{"formula": "epsilon-Au3In", "xc": "the RPA on formation and cohesion (on PBEsol's orbitals)", "cohesive energy in the random-phase approximation [eV atom⁻¹]": 3.15}
{"formula": "yttrium borate (YBO3)", "sg": "Pnma", "xc": "the RPA on formation and cohesion (on PBEsol's orbitals)", "cohesive energy in the random-phase approximation [eV atom⁻¹]": 6.67, "RPA energy of formation ΔEf [eV atom⁻¹]": -3.33}
{"formula": "Zr2In", "sg": "P63/mmc", "xc": "the RPA on formation and cohesion (on PBEsol's orbitals)", "cohesive energy in the random-phase approximation [eV atom⁻¹]": 5.10}
{"formula": "MgCuAl2", "sg": "Cmcm", "xc": "the RPA on formation and cohesion (on PBEsol's orbitals)", "cohesive energy in the random-phase approximation [eV atom⁻¹]": 2.95, "RPA energy of formation ΔEf [eV atom⁻¹]": -0.19, "measured": "formation enthalpy = -63.22 kJ/mol"}